Computed values

1. Nb2Ga7C [R-3m]: DFT (r2SCAN) E_form -0.15 eV per atom
2. CsKP3 [Fmmm, orthorhombic]: DFT (PBE) calculated band gap 0.84 eV
3. PbInI5 [P4/n, tetragonal]: r2SCAN+rVV10, averaged at 300 K direction-averaged hole mass 0.42 m0
4. NaInTe2 [I-42d, tetragonal]: r2SCAN+rVV10 calculated Eg (direct) 1.77 eV
5. WO3 [Ima2]: r2SCAN+U, at 0 K, by one route spontaneous polarization Ps 58.7 μC/cm2
6. CaPb2TeO6 [R-3, rhombohedral]: DFT (r2SCAN) net magnetization 0.00 μB/atom
7. K3CuMo2O8 [C2/c, monoclinic], compare: mixture: LDA against the same mixture energy above the competing phase assemblage in the local-density approximation 56 meV atom⁻¹
8. CuGe2P3 [Cmc21]: HSE06+D3 calculated band gap 0.89 eV; vs lab value: CuGe2P3 (phase not stated): band gap 0.9 eV (298 K)
9. Nb6PtCd [Pm-3, cubic]: PBEsol with the coupling to phonons Sommerfeld coefficient 63.16 mJ/(mol K²)
10. SiCN [Pbcn]: r2SCAN+rVV10 with independent particles and HSE06's gap, where absorption reaches 1 per μm (remark: by direct transitions alone, 0.02 eV above the indirect gap) threshold energy hν for an absorption coefficient of 1 per micron 1.88 eV
11. BaIBr [P4/nmm, tetragonal]: DFT (r2SCAN) V/N 39.0 A^3/atom
12. Ti2Au2Al [I4/mmm, tetragonal], wavelength: 300, thickness: 10: PBEsol, for the best-conducting or the mean polarisation (remark: above a zero of ε1 at 0.54 eV that is too damped to count) lowest plasmon energy for the most conductive or the average polarisation 14.43 eV
13. RbBe2F5 [P321, trigonal]: DFT (r2SCAN) net magnetization 0.00 μB/atom
14. Zn2(NO3)Cl3 [C2, monoclinic]: r2SCAN+rVV10 energy relative to competing phases 27 meV atom⁻¹
15. BaAcTe2 [R-3m, rhombohedral]: r2SCAN+rVV10 calculated density 6.49 g/cm3, energy relative to competing phases 1 meV atom⁻¹, E_coh per atom 4.71 eV per atom, density of states at the Fermi level 0.44 per eV per atom
16. Ba3SbCl3 [Pm-3m]: a fit to the RPA's screening (on r2SCAN's bands) range-separation parameter μ 1.09 Å⁻¹
17. Li2PdPt [P-6m2, hexagonal]: DFT (r2SCAN) phonon-limited electrical resistivity at 300 K in the lowest-resistivity direction 2.96 μΩ-cm, electrical resistivity anisotropy ratio (max/min) 3.95, ρph(77 K) from Ziman's formula with r2SCAN 0.65 μΩ-cm, temperature coefficient of the phonon-limited resistivity at 300 K in r2SCAN 0.36 % per K, τ_Drude (300 K, r2SCAN) 28.5 fs, plasma energy ħω_p (r2SCAN) 6.60 eV
18. LiSr3SbO6 [R-3c]: DFT (r2SCAN) (remark: without LO-TO splitting) top zone-centre optical mode 672 cm-1
19. beta′-MoO3 [P21/c]: r2SCAN+rVV10 (remark: without LO-TO splitting) top zone-centre optical mode 1021 cm-1; vs lab value: MoO3 (alpha, orthorhombic layered, Pnma): highest zone-centre phonon 992 cm⁻¹ (300 K, micro-Raman)
20. PbSb2O6-type SrSb2O6 [P-31m, trigonal]: r2SCAN+rVV10 electron density-of-states effective mass 0.42 m0, effective electron mass mn* in the direction of lowest mass 0.38 m0, heaviest principal electron mass 0.55 m0, splitting between the lowest and next conduction bands at the conduction band minimum 3.00 eV, valence-band DOS effective mass 8.24 m0, smallest principal effective mass of holes 2.85 m0
21. BaTeS3 [R3m, rhombohedral]: DFT (r2SCAN) V/N 30.7 A^3/atom
22. SrHfO3 [Cmcm, orthorhombic]: DFT (PBE) V/N 13.8 A^3/atom
23. Pb3V2O8 [P2_1/c, monoclinic]: r2SCAN+rVV10 calculated band gap 3.19 eV
24. TlGeI2Cl [Cm, monoclinic]: hybrid DFT (HSE06) calculated band gap 1.04 eV
25. In2Se3 [Cc, monoclinic]: r2SCAN+rVV10, averaged at 300 K direction-averaged hole mass 0.72 m0
26. NaCaLaN2 [P3m1, trigonal]: r2SCAN+rVV10 wavenumber of the lowest optical phonon at the Γ point 85 cm-1, ω_max(Γ) with LO–TO splitting 519 cm-1, average polar-mode frequency ⟨ω⟩ 105 cm-1
27. scheelite-type LiScF4: r2SCAN, of the electrons alone, at long wavelengths refractive index n 1.561, birefringence 0.031
28. CaRh2P2 [I4/mmm, tetragonal], compare: structure: LDA against the same structure LDA energy relative to the lower-energy structure reported for its trial -22 meV atom⁻¹
29. cubic KBH4 [F-43m]: hybrid DFT (HSE06) calculated band gap 7.43 eV
30. CuScO2 [R-3m, rhombohedral]: HSE06, of the electrons alone, at long wavelengths birefringence 0.029, refractive index n 2.196
31. AgNbO3 [R3c, rhombohedral]: DFT (r2SCAN) E_form -2.08 eV per atom
32. NH4InBr2 [F-43m]: r2SCAN+rVV10 net magnetization 0.00 μB/atom